DFT results

Compound; Symmetry; System; Method; Result; measured
L12 MnPt₃; -; under biaxial strain of +1.6% in the (110) plane, other dimensions fixed; WC; "mean density of states in a window of roughly ±0.2 eV centred on E_F 0.838 states/eV per atom; mean magnitude of the group velocity on the Fermi surface 4.001 10⁵ m/s; spin polarisation in the vicinity of the Fermi level 21.74 %; largest local spin magnetic moment μ_spin 3.841 μB"; unstrained MnPt3 (Pm-3m): ordered moment 3.6 μB (for Mn, 77 K, neutron diffraction with magnetization)
Ti2SiMoC4; P3m1; -; r2SCAN; E_f -0.1 eV/atom; -